{"compound": "ordered Sc2Te0.75Se0.25", "space_group": "Amm2", "method": "GGA-PBEsol", "density of states within about 0.4 eV of the Fermi level [states/eV per atom]": 0.886, "shear modulus (Hill average) [GPa]": 39.82, "Young's modulus (Hill average) [GPa]": 102.4, "Poisson's ratio (Hill average)": 0.286, "longitudinal speed of sound in a polycrystal [km/s]": 4.971, "transverse speed of sound in a polycrystal [km/s]": 2.722}
{"compound": "NbW3Se5Te3", "space_group": "P3m1", "system": "+3% uniaxial strain along [0001], other dimensions held", "method": "r2SCAN+SOC", "density of states within about 0.4 eV of the Fermi level [states/eV per atom]": 0.261}
{"compound": "In6AlP3As4", "space_group": "R3m", "system": "at 1 GPa", "method": "GGA-PBEsol", "density of states within about 0.4 eV of the Fermi level [states/eV per atom]": 0.431}
{"compound": "MoMnAs", "space_group": "P-43m", "method": "TASK", "density of states within about 0.4 eV of the Fermi level [states/eV per atom]": 0.358}
{"compound": "HfTi2Fe3Co3Ga3", "space_group": "Imm2", "method": "BEEF-vdW", "density of states within about 0.4 eV of the Fermi level [states/eV per atom]": 0.387}
{"compound": "Ru3Pd3Al5Sn", "space_group": "Cmm2", "method": "LAK", "density of states within about 0.4 eV of the Fermi level [states/eV per atom]": 0.210}
{"compound": "beta-Fe2PO5", "method": "r²SCAN", "remark": "not the ground state", "density of states within about 0.4 eV of the Fermi level [states/eV per atom]": 0.143, "spin polarisation near the Fermi level [%]": -99.85, "largest spin moment on one atom [μB]": 3.970, "measured": "Fe2PO5 (Pnma): ordered moment = 4.22 μB (for Fe, the larger of two iron sites, at 12.1 K)"}
{"compound": "La2Cu2O5", "space_group": "Pbam", "system": "+2.4% biaxial strain in the (001) plane", "method": "BEEF-vdW", "density of states within about 0.4 eV of the Fermi level [states/eV per atom]": 0.254}
{"compound": "HfTiIr4Zn2", "space_group": "I-4m2", "method": "GAM", "density of states within about 0.4 eV of the Fermi level [states/eV per atom]": 0.357}
{"compound": "Ta2VFe3", "space_group": "P63/mmc", "method": "optB88-vdW", "density of states within about 0.4 eV of the Fermi level [states/eV per atom]": 1.330, "spin polarisation near the Fermi level [%]": -11.92, "largest spin moment on one atom [μB]": 1.248}
{"compound": "Ni4SiGe", "space_group": "Pmn21", "method": "AM05", "density of states within about 0.4 eV of the Fermi level [states/eV per atom]": 0.422}
{"compound": "SnSi6C3Ge4", "space_group": "Cm", "system": "+1.5% uniaxial strain along [100]", "method": "MS-B86bl", "density of states within about 0.4 eV of the Fermi level [states/eV per atom]": 0.178}